crystal	space group	theory	volume [Å³ per atom]	measured
VCo3	Pm-3m	PBEsol	10.4	VCo3 (P6/mmm): volume = 11.21 Å³/atom (diffraction)
orthorhombic intermetallic Zr2W3Al	No. 38	r²SCAN	18.3	-
orthorhombic V5B6 (vanadium boride)	No. 65	r²SCAN	8.6	-
rock-salt HfC	-	r²SCAN	12.5	-
MgTa4N3	P-3	r²SCAN	12.5	-
monoclinic Cd2GeON2	No. 9	r²SCAN	14.2	-
cubic Sc3GaO (scandium gallium oxide)	No. 221	r²SCAN	16.3	-
orthorhombic TaW2ReB2 (tantalum tungsten rhenium boride)	No. 42	r²SCAN	12.4	-